Calculated properties

compound  symmetry  case  theory  result  observed
monoclinic Sr<sub>2</sub>AuO<sub>3</sub>  C2/m  -  r2SCAN with independent particles and HSE06's gap  spread of the absorption onset energy E<sub>onset</sub> between polarisations 1.00 eV; high-frequency dielectric constant ε<sub>∞</sub> in the independent-particle approximation 5.68; theoretical maximum solar cell efficiency for a film 500 nm thick 13.6 %; absorption coefficient at 589 nm 0.00 per μm  -
orthorhombic Ge<sub>7</sub>Se<sub>8</sub>  Amm2  -  r2SCAN with independent particles and HSE06's gap  spread of the absorption onset energy E<sub>onset</sub> between polarisations 0.66 eV; high-frequency dielectric constant ε<sub>∞</sub> in the independent-particle approximation 8.96; theoretical maximum solar cell efficiency for a film 500 nm thick 20.4 %; absorption coefficient at 589 nm 7.92 per μm  -
monoclinic Sm<sub>2</sub>CuFeO<sub>6</sub>  P2<sub>1</sub>/c  -  r2SCAN+U with independent particles and r2SCAN+U's gap  spread of the absorption onset energy E<sub>onset</sub> between polarisations 0.08 eV; high-frequency dielectric constant ε<sub>∞</sub> in the independent-particle approximation 10.40; absorption coefficient at 589 nm 19.97 per μm; theoretical maximum solar cell efficiency for a film 50 nm thick 16.3 %  -
triclinic Fe<sub>2</sub>CoAs<sub>2</sub>P<sub>4</sub>  P-1  gap: G0W0, wavelength: 248, thickness: 500  r2SCAN with independent particles and G0W0's gap  spread of the absorption onset energy E<sub>onset</sub> between polarisations 0.03 eV; absorption coefficient at 248 nm 161.29 per μm; theoretical maximum solar cell efficiency for a film 500 nm thick 19.5 %; high-frequency dielectric constant ε<sub>∞</sub> in the independent-particle approximation 21.17  -
rhombohedral InSe  R3m  -  r2SCAN with independent particles and HSE06's gap  spread of the absorption onset energy E<sub>onset</sub> between polarisations 1.28 eV; high-frequency dielectric constant ε<sub>∞</sub> in the independent-particle approximation 7.79; theoretical maximum solar cell efficiency for a film 500 nm thick 27.4 %; absorption coefficient at 589 nm 2.56 per μm  electronic permittivity 7.4 (in the basal plane)
rhombohedral Mo<sub>16</sub>S<sub>31</sub>  R3m  gap: HSE06, wavelength: 589, thickness: 500  r2SCAN+rVV10 with independent particles and HSE06's gap  spread of the absorption onset energy E<sub>onset</sub> between polarisations 0.58 eV; absorption coefficient at 589 nm 4.43 per μm; theoretical maximum solar cell efficiency for a film 500 nm thick 27.2 %; high-frequency dielectric constant ε<sub>∞</sub> in the independent-particle approximation 12.26  -
monoclinic TiSi<sub>39</sub>C<sub>40</sub>  Pm  gap: HSE06, wavelength: 589, thickness: 500  r2SCAN with independent particles and HSE06's gap  spread of the absorption onset energy E<sub>onset</sub> between polarisations 0.18 eV; absorption coefficient at 589 nm 0.00 per μm; theoretical maximum solar cell efficiency for a film 500 nm thick 1.0 %; high-frequency dielectric constant ε<sub>∞</sub> in the independent-particle approximation 6.49; ν<sub>d</sub> 25.5  -
monoclinic TeSeO<sub>4</sub>  Cc  gap: HSE06, wavelength: 589, thickness: 500  r2SCAN+rVV10 with independent particles and HSE06's gap  spread of the absorption onset energy E<sub>onset</sub> between polarisations 0.03 eV; absorption coefficient at 589 nm 0.00 per μm; theoretical maximum solar cell efficiency for a film 500 nm thick 0.0 %; high-frequency dielectric constant ε<sub>∞</sub> in the independent-particle approximation 4.39; ν<sub>d</sub> 21.0  -
tetragonal BaWS<sub>4</sub>  I4<sub>1</sub>/a  gap: G0W0, wavelength: 589, thickness: 500  r2SCAN with independent particles and G0W0's gap  spread of the absorption onset energy E<sub>onset</sub> between polarisations 0.27 eV; absorption coefficient at 589 nm 0.00 per μm; theoretical maximum solar cell efficiency for a film 500 nm thick 5.5 %; high-frequency dielectric constant ε<sub>∞</sub> in the independent-particle approximation 5.59; ν<sub>d</sub> 8.1  -
Ti2O3  Immm  gap: own, wavelength: 380, thickness: 30  r2SCAN+U with independent particles and r2SCAN+U's gap  spread of the absorption onset energy E<sub>onset</sub> between polarisations 0.10 eV; absorption coefficient at 380 nm 9.42 per μm; theoretical maximum solar cell efficiency for a film 30 nm thick 1.6 %; high-frequency dielectric constant ε<sub>∞</sub> in the independent-particle approximation 5.36  Ti2O3 (R-3c): electronic permittivity 31.2 (in the basal plane, IR reflectance oscillator fit)
orthorhombic LiGaSb<sub>4</sub>  F222  -  r2SCAN+rVV10 with independent particles and G0W0's gap  spread of the absorption onset energy E<sub>onset</sub> between polarisations 0.17 eV; high-frequency dielectric constant ε<sub>∞</sub> in the independent-particle approximation 18.96; theoretical maximum solar cell efficiency for a film 30 nm thick 14.1 %; absorption coefficient at 589 nm 55.42 per μm  -
Ga2Ge2SeS  P3m1  -  r2SCAN+D4 with independent particles and HSE06's gap  spread of the absorption onset energy E<sub>onset</sub> between polarisations 1.34 eV; theoretical maximum solar cell efficiency for a film 500 nm thick 17.6 %; high-frequency dielectric constant ε<sub>∞</sub> in the independent-particle approximation 8.60; absorption coefficient at 589 nm 2.52 per μm  -
triclinic ordered GeSe<sub>0.75</sub>S<sub>0.25</sub>  P-1  -  r2SCAN+D4 with independent particles and HSE06's gap  spread of the absorption onset energy E<sub>onset</sub> between polarisations 0.63 eV; theoretical maximum solar cell efficiency for a film 500 nm thick 21.3 %; high-frequency dielectric constant ε<sub>∞</sub> in the independent-particle approximation 11.48; absorption coefficient at 589 nm 5.28 per μm  -
orthorhombic VO<sub>2</sub>Cl  Pnma  gap: HSE06, wavelength: 589, thickness: 500  r2SCAN+rVV10 with independent particles and HSE06's gap  spread of the absorption onset energy E<sub>onset</sub> between polarisations 0.05 eV; absorption coefficient at 589 nm 0.00 per μm; theoretical maximum solar cell efficiency for a film 500 nm thick 1.3 %; high-frequency dielectric constant ε<sub>∞</sub> in the independent-particle approximation 4.77; ν<sub>d</sub> 11.0  -
monoclinic FeGaRh<sub>2</sub>O<sub>6</sub>  Pc  -  r2SCAN+U with independent particles and r2SCAN+U's gap  spread of the absorption onset energy E<sub>onset</sub> between polarisations 0.03 eV; high-frequency dielectric constant ε<sub>∞</sub> in the independent-particle approximation 8.79; absorption coefficient at 589 nm 16.94 per μm; theoretical maximum solar cell efficiency for a film 50 nm thick 22.2 %  -
orthorhombic ordered Ga<sub>0.5</sub>Al<sub>0.5</sub>N  Pmc2<sub>1</sub>  gap: HSE06, wavelength: 589, thickness: 500  r2SCAN with independent particles and HSE06's gap  spread of the absorption onset energy E<sub>onset</sub> between polarisations 0.06 eV; absorption coefficient at 589 nm 0.00 per μm; theoretical maximum solar cell efficiency for a film 500 nm thick 0.0 %; high-frequency dielectric constant ε<sub>∞</sub> in the independent-particle approximation 4.43; ν<sub>d</sub> 35.2  Ga0.5Al0.5N (alloy, P63mc): electronic permittivity 4.4 (film, in the basal plane, infrared ellipsometry)
hexagonal CsCdAs  P6<sub>3</sub>/mmc  -  r2SCAN+rVV10 with independent particles and HSE06's gap  spread of the absorption onset energy E<sub>onset</sub> between polarisations 1.38 eV; high-frequency dielectric constant ε<sub>∞</sub> in the independent-particle approximation 10.22; theoretical maximum solar cell efficiency for a film 500 nm thick 16.8 %; absorption coefficient at 589 nm 16.62 per μm  -